Calculated properties

Sn incorporated on the Ge sublattice in trigonal As2 Ge2 Te5 (space group P-3m1) (12.5% Sn-doped) was studied in HSE06, where its computed largest energy gap near the Fermi level equals 0.482 eV and its computed E_gap (HOMO-LUMO) equals 0.482 eV. HgTe (space group P3221) was studied in HSE06, where its computed largest energy gap near the Fermi level equals 1.449 eV and its computed E_gap (HOMO-LUMO) equals 1.449 eV. Measurements on HgTe (F-43m) find a band gap of 0.0 eV (300 K). orthorhombic O5 Ta2 (space group Pbam) was studied in PBEsol, where its computed largest energy gap near the Fermi level equals 3.002 eV and its computed E_gap (HOMO-LUMO) equals 3.002 eV. In the lab, O5 Ta2 (phase not stated) shows a band gap of 3.9 eV. Within ωB97X, Se incorporated on the O sublattice (site 2 of 2) in orthorhombic perovskite SrZrO₃ (space group Pnma) (1 out of 24) is found to have a computed largest energy gap near the Fermi level of 9.160 eV and a computed E_gap (HOMO-LUMO) of 9.160 eV. Within r²SCAN, Ge incorporated on the In sublattice in orthorhombic In1 Mg2 N4 P1 (space group Pmn2₁) (1 out of 8) is found to have a computed largest energy gap near the Fermi level of 1.624 eV and a computed E_gap (HOMO-LUMO) of 0.223 eV. Within PBEsol, a neutral Ca vacancy in CaLa2O4 (space group Fd-3m) (28-atom cell) is found to have a computed largest energy gap near the Fermi level of 3.745 eV and a computed E_gap (HOMO-LUMO) of 0.000 eV. triclinic Ag2 Ga2 I1 Mg2 Se5 (space group P1) (close dopant pair) was studied in HSE06, where its computed largest energy gap near the Fermi level equals 0.956 eV and its computed E_gap (HOMO-LUMO) equals 0.956 eV. The neutral In vacancy (site 2 of 2) in monoclinic Al1 In1 N3 Sc1 (space group P2/m) (48-atom supercell) was studied in DD-RSH-CAM (remark: doubtful: the moment doesn't fit the electron count, so bands are partly filled on this k-mesh), where its computed largest energy gap near the Fermi level equals 1.826 eV, its computed E_gap (HOMO-LUMO) equals 0.000 eV, its total magnetization of the cell equals 1.5 μB and its maximum atom-resolved spin moment equals 0.259 μB. Se incorporated on the Ag sublattice in orthorhombic Ag2 O3 (space group Fdd2) (25% Se-doped) was studied in HSE06 (remark: doubtful: the result may have an error that comes from the set-up or the analysis), where its computed largest energy gap near the Fermi level equals 1.732 eV. A neutral H interstitial in SnSiO4 (space group Cmmm) (24-atom cell) was studied in HSE06, where its computed largest energy gap near the Fermi level equals 3.773 eV and its computed E_gap (HOMO-LUMO) equals 0.000 eV. Within LDA, monoclinic Cu3 Ga3 Se2 Te4 (space group C2) is found to have a computed largest energy gap near the Fermi level of 0.231 eV and a computed E_gap (HOMO-LUMO) of 0.231 eV. Within DD-PBE0, W substituting for Si in In2Si2O7 (space group C2/m) (1 in 6) is found to have a computed largest energy gap near the Fermi level of 3.669 eV, a computed E_gap (HOMO-LUMO) of 1.542 eV and a total magnetization of the cell of 2 μB. P substituting for O (site 3 of 3) in Ca2Al2O5 (space group Ima2) (1 in 20) was studied in evGW0@r2SCAN (remark: doubtful), where its computed largest energy gap near the Fermi level equals 2.760 eV. Within HSE06, Y substituting for Sr (9-fold site) in Sr4Ti3O10 (space group I4/mmm) (12.5% Y) (remark: doubtful) is found to have a computed largest energy gap near the Fermi level of 3.409 eV. Experiment gives Sr4Ti3O10 (I4/mmm) a band gap of 3.39 eV (film, 49.3 nm, in the basal plane, ellipsometry and reflectivity). Within r²SCAN, rhombohedral K1 O2 Tl1 (space group R-3m) is found to have a computed largest energy gap near the Fermi level of 1.305 eV and a computed E_gap (HOMO-LUMO) of 1.305 eV. trigonal S4 Sn1 Ti1 (space group P-3m1) was studied in RS-DDH, where its computed largest energy gap near the Fermi level equals 0.988 eV and its computed E_gap (HOMO-LUMO) equals 0.988 eV. Within r²SCAN, Sc incorporated on the Sn sublattice in orthorhombic Cd₂SnO₄ (1 out of 4) is found to have a computed largest energy gap near the Fermi level of 1.363 eV and a computed E_gap (HOMO-LUMO) of 0.000 eV. Se substituting for P (site 5 of 7) in Ga2Al5P7 (space group R3m) (1 in 21) was studied in HSE06, where its computed largest energy gap near the Fermi level equals 1.853 eV and its computed E_gap (HOMO-LUMO) equals 0.000 eV. NiB2SiO6 (space group R-3) was studied in r2SCANh, where its computed largest energy gap near the Fermi level equals 5.111 eV, its computed E_gap (HOMO-LUMO) equals 5.111 eV and its maximum atom-resolved spin moment equals 1.767 μB. Neutral antisite I on the Cu sublattice in tetragonal Cu2 I4 Zn1 (space group I-42m) (35-atom supercell) was studied in HSE06, where its computed largest energy gap near the Fermi level equals 2.163 eV and its computed E_gap (HOMO-LUMO) equals 2.163 eV. When Cu2 I4 Zn1 (I-42m) is measured, the band gap is 3.1 eV (film, optical absorption). Within HSE06, the neutral Sb vacancy in rhombohedral Ag1 Rb5 Sb2 (space group R-3m) (32-atom supercell) (remark: doubtful) is found to have a computed largest energy gap near the Fermi level of 0.854 eV and a total magnetization of the cell of 1 μB. A neutral Ga vacancy (site 1 of 2) in MgGa2Se2Te2 (space group P1) (35-atom cell) was studied in PBE0, where its computed largest energy gap near the Fermi level equals 1.861 eV, its computed E_gap (HOMO-LUMO) equals 1.861 eV, its total magnetization of the cell equals 1 μB and its maximum atom-resolved spin moment equals 0.327 μB. Within HSE06, orthorhombic ordered Mg₀.₂₅Zn₀.₇₅O (space group Pmc2₁) is found to have a computed largest energy gap near the Fermi level of 3.029 eV and a computed E_gap (HOMO-LUMO) of 3.029 eV. In the lab, Mg0.25Zn0.75O (alloy, wurtzite, P63mc) shows a band gap of 3.8 eV (film, 300 K, optical absorption). Cd incorporated on the Mg sublattice in tetragonal Eu1 H6 Mg2 (space group P4/mmm) (1 out of 8) was studied in HISS, where its computed largest energy gap near the Fermi level equals 2.083 eV, its computed E_gap (HOMO-LUMO) equals 2.083 eV, its total magnetization of the cell equals 28 μB and its maximum atom-resolved spin moment equals 6.850 μB. CrSbSe (space group P213) was studied in HSE06, where its computed largest energy gap near the Fermi level equals 0.957 eV, its computed E_gap (HOMO-LUMO) equals 0.957 eV and its maximum atom-resolved spin moment equals 3.279 μB. N incorporated on the O sublattice in orthorhombic Cl5 Cs2 Ir1 O1 (space group Cmcm) (1 out of 4) was studied in HSE06 (remark: doubtful), where its computed largest energy gap near the Fermi level equals 1.981 eV. orthorhombic ordered Cd₀.₂₅Zn₀.₇₅S₀.₇₅Se₀.₂₅ (space group Amm2) was studied in HSE06, where its computed largest energy gap near the Fermi level equals 2.169 eV and its computed E_gap (HOMO-LUMO) equals 2.169 eV. Bi incorporated on the Ge sublattice in monoclinic Ag2 Ge1 Hg1 S1 Se3 (space group Cm) (1 out of 4) was studied in HSE06, where its computed largest energy gap near the Fermi level equals 0.463 eV and its computed E_gap (HOMO-LUMO) equals 0.000 eV. Within GW (G0W0 from r2SCAN), Cr incorporated on the Ge sublattice in monoclinic In₂Ge₂O₇ (1 out of 8) (remark: doubtful) is found to have a computed largest energy gap near the Fermi level of 2.097 eV. When undoped In2Ge2O7 (C2/m) is measured, the band gap is 4.43 eV. KSrNb2O6F (space group Immm) was studied in PBEsol, where its computed largest energy gap near the Fermi level equals 1.952 eV and its computed E_gap (HOMO-LUMO) equals 1.952 eV. Within r²SCAN, the neutral F vacancy (next to 2 V) in tetragonal F4 Rb2 V1 (space group I4/mmm) (28-atom supercell) is found to have a computed largest energy gap near the Fermi level of 0.815 eV. Hf incorporated on the Ca sublattice in rhombohedral Ca1 O3 Sn1 (space group R-3) (1 out of 6) was studied in B1WC (remark: doubtful), where its computed largest energy gap near the Fermi level equals 1.516 eV. In the lab, undoped Ca1 O3 Sn1 (R-3) shows a band gap of 4.4 eV (powder, optical absorption).